Computed values

## silver hydrogen difluoride (AgHF2) (R-3m, no. 166), (11-20) face, 7.4 Å thin film
PBEsol results
surface energy σ: 0.19 J/m²

## SnPt3S2Se6 (P3m1)
r2SCAN+D3(BJ) results
density of electronic states g(E) within roughly 0.4 eV on either side of the Fermi level: 0.117 states/eV per atom

## AlN (Fm-3m), neutral O interstitial, 32-atom cell
PBE results
theoretical largest gap near E_F: 4.346 eV
theoretical energy gap between occupied and unoccupied states: 4.346 eV
lab value: undoped AlN (2H, P63mc): band gap 6.2 eV (300 K)

## ZnSiSb2 (R3m)
PBEsol results
V/N: 27.3 Å^3/atom

## chalcopyrite magnesium silicon arsenide
LDA results
theoretical largest gap near E_F: 1.267 eV
theoretical energy gap between occupied and unoccupied states: 1.267 eV
lab value: band gap 1.83 eV

## hafnium(IV) oxide (HfO2), film, in (001) orientation,, around 8 Å in thickness
RPBE results
electron affinity: 1.91 eV

## TaNbAsP (Imm2, no. 44), (010) face, 6.9 Å thin film
PBEsol results
remark: doubtful: it includes the strain energy of another functional's geometry
surface energy σ: 2.67 J/m²

## HfZrGe2O8 (I-4)
r2SCAN results
E_f: -2.82 eV atom⁻¹